First-principles data

compound  space group  system  theory  remark  result  measured
orthorhombic cadmium antimonide (CdSb)  Pbca, no. 61  (010) slab, 4.1-Å-thick slab  LDA  -  calculated band gap 0.95 eV  bulk CdSb (Pbca): band gap = 0.45 eV (298 K)
HfSiO4  I41/amd  -  r2SCAN+rVV10  doubtful: it includes the strain energy of another functional's geometry  formation energy -3.58 eV per atom  formation enthalpy = -2050 kJ/mol (powder, 298 K, drop solution calorimetry)
hexagonal cadmium sulfide (CdS)  P63mc, no. 186  (10-10) slab, 3.6-Å-thick slab  GGA-PBE  -  ionization energy 5.77 eV  CdS (phase not stated): ionisation energy = 7.26 eV (photothreshold)
tetragonal barium titanate  -  -  GGA-PBEsol  -  volume 12.8 Å³ per atom  volume = 12.85 Å³/atom (diffraction)
hexagonal MoNbTe4  P-6m2, no. 187  substitutional aluminum impurity at the molybdenum site, on 1 of 4 sublattice sites  rev-vdW-DF2  -  lattice constant a 3.656 Å; lattice constant c 13.66 Å; mean distance from the doped site to its 6 nearest neighbours 2.803 Å; change in volume per atom 1.815 %  -
Na3BN2  P21/c  neutral Na vacancy (4-fold site), 24-atom cell  GGA-PBEsol  -  net spin moment of the cell 1 μB; largest spin moment on one atom 0.123 μB  -
Ga5P3As2  R3m  (11-20) surface, 5.9 Å film  revTPSS  doubtful: it includes the strain energy of another functional's geometry  surface energy 0.72 J/m²  -
cubic gallium antimonide  -  substitutional silicon impurity at the antimony site, on 1 of 16 sublattice sites  GGA-PBEsol  -  lattice constant a 6.076 Å; mean distance from the doped site to its 4 nearest neighbours 2.427 Å; change in volume per atom -1.716 %  -
CuYOS  R3m  (11-20) surface, 7.6 Å film  GGA-PBEsol  -  electron affinity 2.45 eV  -
rhombohedral Bi2FeAlO6  R3, no. 146  substitutional cadmium impurity at the bismuth site (site 2 of 2), on 1 of 6 sublattice sites  GGA-PBE  -  net spin moment of the cell 12 μB; largest spin moment on one atom 3.963 μB  -
orthorhombic CoCuGaAs  Pmn21, no. 31  -  r²SCAN  -  formation energy -0.07 eV per atom  -
tetragonal Nb2RuPt(110) surface  P4/mmm, no. 123  4.0-Å-thick slab  r²SCAN  -  surface energy 2.40 J/m²  -
In4PAs2Sb  R3m  neutral P vacancy, 32-atom cell  GGA-PBEsol  -  calculated gap between filled and empty levels 0.000 eV  -
trigonal ordered In0.5Al0.5N(11-20) surface  P3m1, no. 156  10.0-Å-thick slab  GGA-PBE  -  electron affinity 4.31 eV  -
trigonal Ti3Co3Ge2Si  P3, no. 143  -  GGA-PBE  -  density of states within about 0.4 eV of the Fermi level 0.753 states/eV per atom  -
rhombohedral ordered LiTa0.5Nb0.5O3(11-20) surface  R-3, no. 148  5.2-Å-thick slab  HSE06@PBE  -  ionization energy 8.10 eV  -
InGa5As6  Cm  (010) surface, 12.2 Å film  LDA  -  calculated smallest direct gap 0.811 eV  -
triclinic Mg16In2Al3Sn3  P1, no. 1  widely separated impurity pair  TPSS  -  density of states within about 0.4 eV of the Fermi level 0.411 states/eV per atom  -
tetragonal CaCo2Ge2(101) surface  I4/mmm, no. 139  7.4-Å-thick slab  GGA-PBE  -  mean distance to the nearest neighbour 2.372 Å; distance between the film's outermost nuclei 6.629 Å; shortest distance between two atoms 2.199 Å  -
LaLuO3  Pnma  (100) surface, 12.0 Å film  MACE-MPA-0 (machine-learned potential)  -  surface energy 1.07 J/m²  -
orthorhombic NbPt2Al3  Pmc21, no. 26  -  GGA-PBE  -  density of states within about 0.4 eV of the Fermi level 0.460 states/eV per atom; shear modulus (Hill average) 37.45 GPa; Young's modulus (Hill average) 104.2 GPa; Poisson's ratio (Hill average) 0.391; longitudinal speed of sound in a polycrystal 4.586 km/s; transverse speed of sound in a polycrystal 1.939 km/s  -
orthorhombic HfPtGe2  Pmn21, no. 31  -  SevenNet-l3i5 (machine-learned potential)  -  formation energy -0.57 eV per atom  -
orthorhombic Y3AlO6  Cmc21, no. 36  -  RPBE  doubtful  electron effective mass 0.65 electron masses  -
rhombohedral PdAu  R-3m, no. 166  substitutional silver impurity at the gold site, biaxially strained by -0.5% in the (0001) plane ({111} in cubic notation), substituted fraction 1/16  GGA-PBEsol  -  lattice constant a 2.818 Å; lattice constant c 13.70 Å; mean distance from the doped site to its 12 nearest neighbours 2.806 Å; change in volume per atom -0.050 %  -